* (110) B2 CoFe surface, d<sub>slab</sub> = 7.9 Å: DFT-PBEsol magnetic moment 2.22 μB per atom
* Al<sub>6</sub>RhCo (P-6m2, No. 187): DFT-PBEsol electronic DOS in a window of about ±0.4 eV centered on the Fermi energy 0.234 states/eV per atom
* Re<sub>2</sub>Ti (P6<sub>3</sub>/mmc, No. 194): DFT (r2SCAN) theoretical density 14.43 g/cm³, mean nearest-neighbour distance 2.673 angstrom, cell length a 5.160 angstrom, c lattice constant 8.391 angstrom, average distance between Ti and its 16 nearest neighbours 3.050 angstrom
* Ge<sub>5</sub>SiC<sub>2</sub> (P3m1, No. 156), neutral Ge monovacancy (V<sub>Ge</sub>) (next to 3 Ge and 1 Si), periodic cell with 32 atoms: GFN1-xTB (tight binding) electronic DOS in a window of about ±0.4 eV centered on the Fermi energy 0.188 states/eV per atom
* Al<sub>6</sub>Te<sub>3</sub>Se<sub>2</sub>S, two-dimensional crystal: HSEsol (remark: doubtful: it includes the strain energy of another functional's geometry) mixing energy relative to isostructural Al<sub>2</sub>TeSe and Al<sub>2</sub>TeS sheets -2.141 meV/atom
* FePd2Co3Ni3 (P31m): DFT (LDA) electronic DOS in a window of about ±0.4 eV centered on the Fermi energy 1.132 states/eV per atom, spin polarization around the Fermi energy -58.90 %, maximum local spin moment 2.684 μB
* CrSiTe3 (R-3): DFT (LDA) computed largest energy gap near the Fermi level 0.462 eV, computed energy gap between occupied and unoccupied states 0.462 eV [experiment: band gap 0.4 eV (layered rhombohedral R-3, single crystal, 300 K, UV-visible absorption)]
* ZrCl<sub>4</sub> (P2/c, No. 13): PBE+D3(BJ) (remark: doubtful) cell volume per atom 27.6 A^3/atom [experiment: volume 27.82 Å³/atom (diffraction)]
* InGa2N3 (Cm), neutral Cu interstitial, 24-atom cell, from the pure elements: DFT-PBEsol ΔE<sub>f</sub> 4.04 eV
* rock salt LaAs (Fm-3m, No. 225), Sn dopant on an As site (Sn<sub>As</sub>), 6.25% Sn substitution: DFT-PBEsol cell length a 6.130 angstrom, average distance from the dopant site to its 6 nearest neighbors 3.160 angstrom, volumetric strain based on volume per atom 0.985 %
* Ga<sub>5</sub>P<sub>2</sub>As<sub>3</sub> (R3m, No. 160), S dopant on a P site (S<sub>P</sub>) (site 2 of 2), 1-in-8 replacement: DFT-PBEsol cell length a 3.959 angstrom, c lattice constant 48.15 angstrom, average distance from the dopant site to its 4 nearest neighbors 2.474 angstrom, volumetric strain based on volume per atom 0.823 %
* SiO2 (C2), Ga substituting for Si (site 3 of 4), 12.5% Ga: DFT-PBEsol total spin moment per cell 1 μB, maximum local spin moment 0.154 μB
* In<sub>2</sub>SeS (R3m, No. 160), I dopant on a S site (I<sub>S</sub>), 1-in-7 replacement: PBE+D3(BJ) cell length a 4.023 angstrom, c lattice constant 24.66 angstrom, average distance from the dopant site to its 3 nearest neighbors 2.994 angstrom, volumetric strain based on volume per atom 3.777 %
* (100) CrB-type YSi surface, d<sub>slab</sub> = 8.6 Å: PET-OMAD-S (machine-learned potential) surface energy 1.54 J/m2
* Al<sub>4</sub>C<sub>2</sub>Si, slab cut parallel to the (11-20) plane, approximately 7 Å thick, indexed in the ordered unit cell, with Sn on the outermost Si sites: PBE+D3(BJ) valence band maximum below the vacuum level 4.13 eV
* Hg<sub>4</sub>SeTe<sub>2</sub>S (Pm, No. 6): DFT-PBEsol theoretical density 7.902 g/cm³, mean nearest-neighbour distance 2.647 angstrom, cell length a 6.246 angstrom, lattice parameter b 4.429 angstrom, c lattice constant 8.877 angstrom, conventional unit cell angle β 90.08 deg
* zinc-blende ZnSe (F-43m): DFT-PBE cell volume per atom 23.5 A^3/atom [experiment: volume 22.76 Å³/atom (diffraction)]
* double perovskite MoZnBa<sub>2</sub>O<sub>6</sub>: PBEsol0 computed smallest valence-to-conduction band gap at the same k-point 4.318 eV
* (110) Pb<sub>2</sub>TeSe surface (Pmc2<sub>1</sub>, No. 26), d<sub>slab</sub> = 9.6 Å: DFT-PBEsol mean nearest-neighbour distance 2.971 angstrom, z<sub>max</sub> − z<sub>min</sub> of the slab's atomic positions 6.420 angstrom, shortest nearest-neighbor distance 2.860 angstrom
* 3R-TaS<sub>2</sub>, two-dimensional crystal, thickness of 5 layers: PBE+D3(BJ) cleavage energy E<sub>cl</sub> 0.57 J/m2
* (010) In<sub>2</sub>YN<sub>3</sub> surface (Immm, No. 71), d<sub>slab</sub> = 9.6 Å: PET-OMAD-S+D3(BJ) (machine-learned potential) surface energy 1.39 J/m2
* Na3OCl (Pm-3m), neutral Na vacancy, 35-atom cell: DFT (r2SCAN) total spin moment per cell 1 μB, maximum local spin moment 0.349 μB
* (001) eta-Sn<sub>4</sub>Au surface (Ccce, No. 68), d<sub>slab</sub> = 13.1 Å: PET-MAD-S 1.6 (machine-learned potential) surface energy 0.44 J/m2
* InGa2Se2S (Cm), sheet, 2 layers: PBE+D3(BJ) computed smallest valence-to-conduction band gap at the same k-point 1.484 eV